With PBEsol, we obtain for Mg4S2SeTe (Imma, #74) (Imma order with 62% unlike pairs) a density of 3.789 g/cm³, a mean distance to the nearest neighbour of 2.673 Å, a lattice constant a of 7.697 Å, a lattice constant b of 10.88 Å and a lattice constant c of 7.702 Å.
Calculations on Mn2ZnCoGe2 (P-6m2, #187) with PBEsol yield a density of 8.352 g/cm³, a mean distance to the nearest neighbour of 2.431 Å, a lattice constant a of 4.099 Å, a lattice constant c of 5.185 Å and a mean distance from the Zn site to its 11 nearest neighbours of 2.593 Å.
Calculations on Nb6InPb (Pm-3) (+3% biaxial strain in the (001) plane) with PBEsol yield a density of 9.605 g/cm³, a mean distance to the nearest neighbour of 2.677 Å, a shortest distance from In to its first shell of neighbours of 2.932 Å, a longest distance from In to its first shell of neighbours of 3.007 Å and a strain normal to the (001) plane of -2.423 %.
Calculations on Pb2ZrTiO6 (I4/m, #87) with PBEsol yield a density of 8.329 g/cm³, a mean distance to the nearest neighbour of 2.109 Å, a lattice constant a of 5.651 Å, a lattice constant c of 8.109 Å and a mean distance from the Pb site to its 12 nearest neighbours of 2.846 Å.
With PBEsol, we obtain for cubic Mn3Ga (Fm-3m, #225) (+3% uniaxial strain along [110]) a density of 8.316 g/cm³, a mean distance to the nearest neighbour of 2.467 Å, a shortest distance from Mn to its first shell of neighbours of 2.466 Å, a longest distance from Mn to its first shell of neighbours of 2.493 Å and a mean transverse strain of -0.958 %. Experiment gives unstrained Mn3Ga (tetragonal, I4/mmm) a density of 7184 kg/m³ (300 K, from X-ray cell).
With PBE+D3(BJ), we obtain for GeSnS3Se (P3m1, #156) a density of 4.707 g/cm³, a mean distance to the nearest neighbour of 2.532 Å, a lattice constant a of 3.582 Å, a lattice constant c of 11.64 Å and a mean distance from the Ge site to its 6 nearest neighbours of 2.470 Å.
With LDA, we obtain for Hg2SSe (P3m1, #156) a density of 8.031 g/cm³, a mean distance to the nearest neighbour of 2.565 Å, a lattice constant a of 4.211 Å, a lattice constant c of 13.79 Å and a mean distance from the Hg site to its 4 nearest neighbours of 2.582 Å.
Calculations on ZrTiN2 (P4/mmm, #123) with PBEsol yield a density of 6.479 g/cm³, a mean distance to the nearest neighbour of 2.200 Å, a lattice constant a of 3.120 Å, a lattice constant c of 4.400 Å and a shortest distance from Ti to another atom of 2.200 Å.
Calculations on GeSi3O8 (Immm, #71) with PBE yield a density of 4.660 g/cm³, a mean distance to the nearest neighbour of 1.789 Å, a lattice constant a of 5.497 Å, a lattice constant b of 6.050 Å, a lattice constant c of 6.104 Å and a mean distance from the Ge site to its 6 nearest neighbours of 1.884 Å.
With PBEsol, we obtain for AuAg (P4/mmm, #123) a density of 15.12 g/cm³, a mean distance to the nearest neighbour of 2.856 Å, a lattice constant a of 2.856 Å, a lattice constant c of 4.103 Å and a mean distance from the Ag site to its 12 nearest neighbours of 2.871 Å.
Calculations on ZnMg3O4 (P4mm, #99) with PBE+D3(BJ) yield a density of 2.895 g/cm³, a mean distance to the nearest neighbour of 1.993 Å, a lattice constant a of 3.979 Å, a lattice constant c of 7.329 Å and a mean distance from the Mg site to its 4 nearest neighbours of 1.992 Å.
With r2SCAN, we obtain for ScNbO4 (P-4m2, #115) a density of 5.275 g/cm³, a mean distance to the nearest neighbour of 2.010 Å, a lattice constant a of 3.496 Å, a lattice constant c of 5.201 Å and a mean distance from the Sc site to its 4 nearest neighbours of 2.050 Å.
Calculations on KInH2Se2 (Pm) with PBEsol yield a density of 3.921 g/cm³, a mean distance to the nearest neighbour of 2.003 Å, a lattice constant a of 3.905 Å, a lattice constant b of 5.433 Å, a lattice constant c of 6.552 Å and a β of the conventional cell of 107.0 °.
With r2SCAN, we obtain for Zr2CSi (Pmc21, #26) a density of 6.300 g/cm³, a mean distance to the nearest neighbour of 2.365 Å, a lattice constant a of 3.416 Å, a lattice constant b of 5.066 Å, a lattice constant c of 6.779 Å and a mean distance from the Zr site to its first shell of neighbours of 2.758 Å.
With PBEsol, we obtain for Ag (P6/mmm, #191) a density of 10.54 g/cm³, a mean distance to the nearest neighbour of 2.697 Å, a lattice constant a of 4.625 Å, a lattice constant c of 2.752 Å and a mean distance from the Ag site to its first shell of neighbours of 2.906 Å. Measurements on Ag (Fm-3m) find a density of 10490 kg/m³ (>99% pure).
Calculations on NiO (Fm-3m) with PBEsol (remark: not the ground state) yield a density of 7.133 g/cm³, a mean distance to the nearest neighbour of 2.056 Å, a lattice constant a of 4.112 Å and a mean distance from the Ni site to its 6 nearest neighbours of 2.056 Å. Experimentally, it has a density of 6.8 g/cm³ (crystallised) and a = 4.2 Å (cubic).
Calculations on Ga4NPAs2 (R3m) with r2SCAN yield a density of 5.120 g/cm³, a mean distance to the nearest neighbour of 2.242 Å, a lattice constant a of 3.787 Å, a lattice constant c of 37.10 Å and a mean distance from the Ga site to its first shell of neighbours of 2.309 Å.
Calculations on KLiBi2O6 (R32, #155) with PBEsol yield a density of 6.841 g/cm³, a mean distance to the nearest neighbour of 2.154 Å, a lattice constant a of 5.745 Å, a lattice constant c of 14.27 Å and a mean distance from the Bi site to its 6 nearest neighbours of 2.119 Å.
With PBEsol, we obtain for Zr2CuSe4 (Fd-3m, #227) (-0.5% biaxial strain in the (110) plane) a density of 5.966 g/cm³, a mean distance to the nearest neighbour of 2.442 Å, a shortest distance from Se to its first shell of neighbours of 2.344 Å, a longest distance from Se to its first shell of neighbours of 2.345 Å and a strain normal to the (110) plane of 0.612 %.
With r2SCAN, we obtain for LuTaO4 (P-421m, #113) a density of 9.077 g/cm³ and a mean distance to the nearest neighbour of 2.005 Å. Experiment gives LuTaO4 (phase not stated) a density of 9.75 g/cm³.
With PBE, we obtain for Pb2BiNbO6 (P4/mmm) a density of 8.644 g/cm³, a mean distance to the nearest neighbour of 2.250 Å, a lattice constant a of 4.280 Å, a lattice constant c of 8.516 Å and a mean distance from the Pb site to its 12 nearest neighbours of 3.024 Å.
With PBEsol, we obtain for marcasite-type RuP2 (Pnnm, #58) a density of 6.318 g/cm³, a mean distance to the nearest neighbour of 2.270 Å, a lattice constant a of 5.102 Å, a lattice constant b of 5.869 Å, a lattice constant c of 2.862 Å and a mean distance from the P site to its 6 nearest neighbours of 2.503 Å. In experiments on it, the density is 6.256 g/cm³ (loellingite, 298 K) and a = 5.117, b = 5.891, c = 2.871 Å (diffraction, on the paper's own axes).
Calculations on RuNiAg (Fmm2, #42) with PBE yield a density of 10.21 g/cm³, a mean distance to the nearest neighbour of 2.538 Å, a lattice constant a of 2.775 Å, a lattice constant b of 4.558 Å, a lattice constant c of 13.77 Å and a mean distance from the Ag site to its 14 nearest neighbours of 2.905 Å.
With PBE, we obtain for Sr3CaF8 (Pm-3m, #221) a density of 3.929 g/cm³, a mean distance to the nearest neighbour of 2.460 Å, a lattice constant a of 5.772 Å and a mean distance from the Ca site to its 8 nearest neighbours of 2.440 Å.